Simulation summary

We ran DFT-r2SCAN on Y3Au4In5 (P-43m) and found that its net magnetic moment is 0.00 μB/atom.

In experiments on CrTaO4 (alloy, P42/mnm), the shear modulus is 107 GPa and the Young's modulus is 268 GPa. We ran DFT-PBE on chromium tantalate (I4$_1$md) and found that its shear modulus is 104.8 GPa and its Young's modulus is 270 GPa.

We ran DFT-PBE on PtIn$_6$Ga$_2$O$_8$ (Fm$\bar{3}$m) and found that its density is 7.29 g/cm³ and its cohesive energy is 4.36 eV/atom.

When VFe$_3$N (P4/mmm) is calculated with DFT-r2SCAN, the formation energy is -0.41 eV/atom.

In the lab, MnUO4 (Imma) shows a density of 7.54 g/cm³ (X-ray density). We ran r2SCAN+U on MnUO4 (Imma) and found that its density is 7.59 g/cm³ and its energy above competing phases is -26 meV/atom.

When SiI$_2$Cl (C2/m) is calculated with rev-vdW-DF2, the volume is 37.5 Å³/atom.

When Mo$_2$Ru$_6$H$_3$ (P$\bar{3}$m1) is calculated with DFT-PBE, the theoretical band gap is 0.00 eV.

When lead bromide (P$\bar{3}$m1) is calculated with HSEsol, the net magnetic moment is 0.00 μB/atom.

We ran DFT-r2SCAN on copper aluminum disulfide (F$\bar{4}$3m) and found that its net magnetic moment is 0.00 μB/atom.

When Cs2InIO6 (Fm-3m) is calculated with r2SCAN+rVV10, the formation energy is -1.13 eV/atom.

When Fe2WO6 (Pbcn) is measured, the volume is 10.59 Å³/atom (diffraction). We ran DFT-PBE on Fe2WO6 (I41/amd) and found that its volume is 18.1 Å³/atom.

When EuSiF$_6$ (R$\bar{3}$m) is calculated with r2SCAN+U, with Eu²⁺ and U = 5 eV, the position of the lowest empty 4f level by r2SCAN+U is 14.6 eV and the position of the highest filled 4f level by r2SCAN+U is 3.6 eV.